First-principles data

C14H22CoN4O10 (P-1) by r2SCAN+rVV10 → C44 11.5 GPa, C55 6.5 GPa, C66 6.6 GPa, C14 -0.5 GPa, C15 -0.9 GPa, C16 -0.5 GPa
Tl3B3Se10 (P-1, No. 2) by DFT-r2SCAN → volume per atom 26.2 Å^3/atom [experiment: volume = 24.92 Å³/atom (diffraction)]